Task: estimate the r²SCAN result for CrB₃ in R3̄m (remark: without LO-TO splitting).
Answer: highest Γ-point phonon frequency 1009 cm⁻¹

Task: estimate the MACE-MPA-0+D3(BJ) (machine-learned potential) result for LiTiNO in Pmmn.
Answer: Voigt–Reuss–Hill shear modulus 106.1 GPa, Young's modulus (Voigt–Reuss–Hill average) 256.7 GPa, Poisson's ratio ν_H in the Hill approximation 0.210, longitudinal sound velocity v_l (polycrystalline) 8.648 km/s, transverse sound velocity v_t of the polycrystalline aggregate 5.237 km/s and Θ_D (elastic) 825.3 K

Task: estimate the HSE result for Mg₂ZnCdSe₄ in Cm ((010) plane strained biaxially by +2%).
Answer: calculated band gap E_g 2.37 eV

Task: estimate the r²SCAN result for cubic perovskite strontium metasilicate (uniaxial [110] strain of +3%, laterally clamped).
Answer: mean NN distance 1.994 Å, shortest Sr–neighbor distance in the first coordination shell 2.590 Å and longest Sr–neighbour distance in the first coordination sphere 2.667 Å

Q: What does DFT-LDA give for Li2HfP2 in P-3m1?
A: The average DOS within approximately ±0.2 eV of the Fermi level is 0.099 states/eV per atom.

Q: What does DFT-LDA give for Zr₄PN₃ in Pm3̄m?
A: The formation energy per atom is -1.68 eV atom⁻¹.

Q: What does PET-OMat-S (machine-learned potential) give for lutetium titanate in C2/m (uniaxial [001] strain of -3%)?
A: The atomic volume is 14.2 A^3/atom.

Task: estimate the PBEsol+SOC result for Rh₂AuAl in P4/mmm.
Answer: average DOS within approximately ±0.2 eV of the Fermi level 0.956 states/eV per atom

Task: estimate the OFR2 result for In₂Ga₂NP₂As in Pmm2.
Answer: formation energy per atom -0.24 eV atom⁻¹

Task: estimate the r²SCAN result for Zn₅STe₄ in I4̄m2.
Answer: m_e* 0.13 m₀

Task: estimate the HSE result for ZnPd₂In in Fm3̄m.
Answer: formation energy per atom -0.71 eV atom⁻¹

Task: estimate the PBEsol+D3 result for BaGeF₄ in Amm2.
Answer: atomic volume 17.5 A^3/atom

Task: estimate the GGA-PBEsol result for MgGeP₂O₈ in C2/m.
Answer: incompressibility 94 GPa

Task: estimate the DD-RSH-CAM result for Rb2PtO2 in Immm.
Answer: calculated min. direct gap 4.976 eV

Task: estimate the r²SCAN result for Pd₃Au in I4/mmm.
Answer: formation energy per atom -0.06 eV atom⁻¹

Q: What does r²SCAN give for Hf2RuCu in Fm-3m?
A: The length of lattice vector a is 6.465 Å, the volumetric mass density is 12.82 g/cm^3 and the mean NN distance is 2.799 Å.

Task: estimate the r2SCAN+SOC result for Ge₃Si₂ in R3̄m.
Answer: atomic volume 21.6 A^3/atom

Task: estimate the vdW-DF2 result for aluminium chloride in R3̄ (pressure: 3 GPa).
Answer: calculated min. direct gap 5.120 eV

Q: What does rVV10 give for W₂OF₈ in C2/m ((001) plane strained biaxially by +1.2%)?
A: The lowest zone-center optical phonon frequency (negative if imaginary) is 30.18 cm⁻¹.

Q: What does PET-MAD-S 1.6 (machine-learned potential) give for CuAlBr4 in I-4 (on the lattice of CuAlCl4) (remark: without LO-TO splitting)?
A: The highest Γ-point phonon frequency is 401 cm⁻¹.

Task: estimate the r2SCAN+D3(BJ)-ATM+SOC result for Ag2CuAl3 in P3m1.
Answer: atomic volume 15.3 A^3/atom

Q: What does r²SCAN give for TiMoCN in I-4m2 (on the lattice of TiNbCN)?
A: The mean NN distance is 2.154 Å and the avg. NN distance at the Mo site (6 neighbors) is 2.197 Å.

Q: What does GGA-PBEsol give for MgLa2SnO6 in R-3 (remark: without LO-TO splitting)?
A: The highest Γ-point phonon frequency is 664 cm⁻¹.
Experimentally, MgLa2SnO6 (P21/c) has a highest zone-centre phonon of 668.6 cm⁻¹ (powder, Raman).

Task: estimate the GGA-PBEsol result for Ag₂Au₃Zn in P4/mmm (remark: without LO-TO splitting).
Answer: highest Γ-point phonon frequency 180 cm⁻¹